formula & symmetry & case & theory & remark & result & experimental value \\
\hline
Al$_{3}$P$_{2}$As & Imm2, No. 44 & - & revPBE & - & hole effective mass (harmonic mean over directions) 0.319 mₑ & - \\
AgBiSeTe & R3m, No. 160 & (11-20) biaxial strain, ε$_{∥}$ = +2.4%, ε$_{⊥}$ = 0 & GGA-PBEsol & - & hole effective mass (harmonic mean over directions) 0.273 mₑ; ΔE vs. the undeformed cell 6.947 meV/atom; direction-averaged in-plane stress σ$_{ip}$ (positive for tension) 1.552 GPa & - \\
Ge3Br2I4 & P-3m1 & - & rSCAN & - & hole effective mass (harmonic mean over directions) 1.375 mₑ & - \\
Cd$_{3}$Mg$_{3}$SSe$_{5}$ & P3m1, No. 156 & - & WC & - & hole effective mass (harmonic mean over directions) 0.413 mₑ & - \\
elemental selenium & P3$_{1}$21, No. 152 & +0.5% uniaxial strain parallel to [0001] & r2SCAN+D3(BJ) & doubtful: it relaxed to a cell whose proportions differ from the given one's by over 8% & hole effective mass (harmonic mean over directions) 0.383 mₑ; ΔE vs. the undeformed cell 0.132 meV/atom; stress along the uniaxial loading direction (positive for tension) 0.311 GPa & unstrained Se (trigonal, P3121): hole mass 1.4 m_e (density-of-states) \\
MgMnF$_{4}$ & Cmmm, No. 65 & - & RPBE & doubtful & hole effective mass (harmonic mean over directions) 5.411 mₑ & - \\
stannic sulfide & Fd-3m, No. 227 & +0.8% uniaxial strain parallel to [111] & GGA-PBEsol & - & hole effective mass (harmonic mean over directions) 0.814 mₑ; ΔE vs. the undeformed cell 0.339 meV/atom; stress along the uniaxial loading direction (positive for tension) 0.644 GPa & - \\
K2MnS2 & Ibam & - & DFT-LDA & - & hole effective mass (harmonic mean over directions) 0.850 mₑ; largest single-site spin moment (m$_{max}$) 4.539 μB & ordered moment 2.279 μB (orthorhombic K2MnS2 type, single crystal, for Mn, 4 K, single-crystal neutron diffraction) \\
La2LuAlO6 & C2/m & -2.4% uniaxial strain along [010] & r²SCAN & - & hole effective mass (harmonic mean over directions) 1.293 mₑ; ΔE vs. the undeformed cell 5.609 meV/atom; stress along the uniaxial loading direction (positive for tension) -5.703 GPa & - \\
HgZnPI & Pmm2 & - & GGA-PBEsol & - & hole effective mass (harmonic mean over directions) 0.376 mₑ & - \\
InGa$_{2}$AlO$_{6}$ & R3, No. 146 & +3.38% shear deformation between [0001] and [11-20] & r²SCAN & doubtful & hole effective mass (harmonic mean over directions) 2.131 mₑ & - \\
Y$_{2}$CdS$_{4}$ thiospinel & - & -1.5% biaxial strain parallel to (001) & GGA-PBEsol & - & hole effective mass (harmonic mean over directions) 0.498 mₑ; ΔE vs. the undeformed cell 2.556 meV/atom; direction-averaged in-plane stress σ$_{ip}$ (positive for tension) -1.122 GPa & - \\
Rb2SnBrClI4 & I4mm & on the lattice of Cs2SnBrClI4 & r²SCAN & doubtful & hole effective mass (harmonic mean over directions) 0.862 mₑ & - \\
Sc$_{2}$GaAlN$_{4}$ & P3m1, No. 156 & - & GGA-PBEsol & doubtful & hole effective mass (harmonic mean over directions) 0.817 mₑ & - \\
cubic Ba$_{2}$BiTaO$_{6}$ & Fm-3m, No. 225 & +2% uniaxial strain parallel to [111] & GGA-PBEsol & - & hole effective mass (harmonic mean over directions) 0.360 mₑ; ΔE vs. the undeformed cell 1.526 meV/atom; stress along the uniaxial loading direction (positive for tension) 1.404 GPa & - \\
lithium formate monohydrate (LiCH$_{3}$O$_{3}$) & - & - & optB88-vdW & doubtful & hole effective mass (harmonic mean over directions) 5.463 mₑ & - \\
BeZnS2 & R3m & +3% biaxial strain in the (0001) plane, other dimensions held & AM05 & - & hole effective mass (harmonic mean over directions) 0.483 mₑ; ΔE vs. the undeformed cell 17.66 meV/atom; direction-averaged in-plane stress σ$_{ip}$ (positive for tension) 5.286 GPa & - \\
cristobalite-like boron orthophosphate & - & - & r²SCAN & doubtful & hole effective mass (harmonic mean over directions) 3.662 mₑ & - \\
Ge$_{3}$Si$_{3}$N$_{8}$ & Imm2, No. 44 & +0.75% uniaxial strain parallel to [100] & GGA-PBE & - & hole effective mass (harmonic mean over directions) 0.765 mₑ; ΔE vs. the undeformed cell 0.826 meV/atom; stress along the uniaxial loading direction (positive for tension) 3.691 GPa & - \\
Cs$_{2}$RbTaO$_{8}$ & I-42m, No. 121 & +1% biaxial strain parallel to (001) & DFT-LDA & doubtful & hole effective mass (harmonic mean over directions) 5.772 mₑ & - \\
lead(II) zirconate & Amm2, No. 38 & - & DFT-LDA & - & hole effective mass (harmonic mean over directions) 0.543 mₑ & - \\
H$_{4}$MnO$_{2}$Br$_{2}$ & C2/m, No. 12 & +2% uniaxial strain parallel to [010] & r2SCAN+rVV10 & not the ground state; doubtful & hole effective mass (harmonic mean over directions) 1.609 mₑ & - \\
RbNa$_{5}$S$_{6}$ & Amm2, No. 38 & (010) biaxial strain, ε$_{∥}$ = +3%, ε$_{⊥}$ = 0 & DFT-LDA & - & hole effective mass (harmonic mean over directions) 1.212 mₑ; ΔE vs. the undeformed cell 6.657 meV/atom; direction-averaged in-plane stress σ$_{ip}$ (positive for tension) 1.712 GPa & - \\
SrAl$_{2}$HfO$_{6}$ & R32, No. 155 & - & GGA-PBEsol & doubtful & hole effective mass (harmonic mean over directions) 1.032 mₑ & - \\
Sn$_{2}$GeSi$_{7}$ & Cm, No. 8 & - & GGA-PBE & - & hole effective mass (harmonic mean over directions) 0.153 mₑ & - \\
AlBN2 & Cm & - & rev-vdW-DF2 & doubtful & hole effective mass (harmonic mean over directions) 1.121 mₑ & - \\
MgZn$_{2}$O$_{3}$ & Cm, No. 8 & +2% biaxial strain parallel to (001) & GGA-PBE & - & hole effective mass (harmonic mean over directions) 0.671 mₑ; ΔE vs. the undeformed cell 5.882 meV/atom; direction-averaged in-plane stress σ$_{ip}$ (positive for tension) 3.826 GPa & - \\
NaMgBO$_{3}$ & C2/c, No. 15 & +0.5% uniaxial strain parallel to [100] & GLLB-SC & doubtful & hole effective mass (harmonic mean over directions) 2.119 mₑ & - \\
Pb$_{4}$SSe$_{2}$Te & C2/m, No. 12 & -1% uniaxial strain parallel to [010] & GGA-PBE & doubtful & hole effective mass (harmonic mean over directions) 0.113 mₑ & - \\
In2GaAlP4 & P-4m2 & -0.5% biaxial strain in the (001) plane & r²SCAN & - & hole effective mass (harmonic mean over directions) 0.244 mₑ; ΔE vs. the undeformed cell 0.454 meV/atom; direction-averaged in-plane stress σ$_{ip}$ (positive for tension) -0.595 GPa & - \\
B$_{2}$NP & P3m1, No. 156 & - & GGA-PBE & - & hole effective mass (harmonic mean over directions) 0.320 mₑ; G$_{H}$ 185.3 GPa; E$_{VRH}$ 431.4 GPa; single-crystal elastic constant C11 444.1 GPa; single-crystal elastic constant C12 94.30 GPa & - \\
wolframite nickel tungsten oxide & - & -2.4% uniaxial strain parallel to [100] & GGA-PBE & doubtful & hole effective mass (harmonic mean over directions) 2.325 mₑ & - \\